Calculated properties

In the lab, O3SrTi (Pm-3m) shows an electronic permittivity of 6.1 (refractive index squared). In the lab, O3SrTi (cubic, Pm-3m) shows a refractive index of 2.41 (mean index). In the lab, O3SrTi (phase not stated) shows a size of the birefringence of 0.0024 (single crystal, fully 18O-substituted, approximate low-temperature maximum, under 1.40 kV/cm along [110], rotating analyzer). Calculations on O3SrTi [P4mm] with DFT (PBE) yield a mean electronic relative permittivity of 6.063, a long-wavelength refractive index (mean over directions) of 2.462 and a birefringence (extraordinary less ordinary index) of -0.029.

Calculations on Cd3MgSe3Te [P3m1] with DFT (PBEsol) (remark: doubtful) yield a mean electronic relative permittivity of 7.517 and a long-wavelength refractive index (mean over directions) of 2.742.

With DFT (PBEsol), we obtain for AlGaN3Sc [I4mm] (-2% biaxial strain in the (001) plane) (remark: doubtful) a mean electronic relative permittivity of 11.34 and a long-wavelength refractive index (mean over directions) of 3.367.

With DFT (PBEsol), we obtain for AlGaInP3 [P3m1] (+2% biaxial strain in the (0001) plane) (remark: doubtful) a mean electronic relative permittivity of 10.40.

With DFT (PBEsol), we obtain for Br3CaCs [P63/mmc] a mean electronic relative permittivity of 3.055, a long-wavelength refractive index (mean over directions) of 1.748 and a birefringence (extraordinary less ordinary index) of 0.015.

When NSc (Fm-3m) is measured, the electronic permittivity is 8.3 (film, spectroscopic ellipsometry) and the refractive index is 2.46. With DFT (PBEsol), we obtain for h-NSc (remark: doubtful) a mean electronic relative permittivity of 8.425 and a long-wavelength refractive index (mean over directions) of 2.902.

In the lab, unstrained MoS2 (P63/mmc) shows an electronic permittivity of 15.2 (single crystal, in the basal plane, oscillator fit to polarized infrared reflectance). Calculations on 3R-MoS2 [R3m] (-3% biaxial strain in the (0001) plane) with PBE+D2 yield a mean electronic relative permittivity of 12.71.

Calculations on Cl3CsGe [R3m] with DFT (PBE) (remark: doubtful) yield a mean electronic relative permittivity of 5.315 and a long-wavelength refractive index (mean over directions) of 2.305.

Calculations on Al3As5Ga2 [I-4m2] (-1.6% biaxial strain in the (001) plane) with DFT (PBE) (remark: doubtful) yield a mean electronic relative permittivity of 11.26 and a long-wavelength refractive index (mean over directions) of 3.356.

In the lab, CsF (Fm-3m) shows an electronic permittivity of 2.16 (293 K) and a refractive index of 1.478 (at 589.3 nm, immersion method). With DFT (PBEsol), we obtain for B1 CsF a mean electronic relative permittivity of 2.425, a long-wavelength refractive index (mean over directions) of 1.557 and a birefringence (extraordinary less ordinary index) of 0.000.

With DFT-LDA, we obtain for O5TiW [I4mm] (remark: doubtful) a mean electronic relative permittivity of 5.548 and a long-wavelength refractive index (mean over directions) of 2.355.

Calculations on C2SiZr [P3m1] with DFT (PBEsol) (remark: doubtful) yield a mean electronic relative permittivity of 17.68 and a long-wavelength refractive index (mean over directions) of 4.205.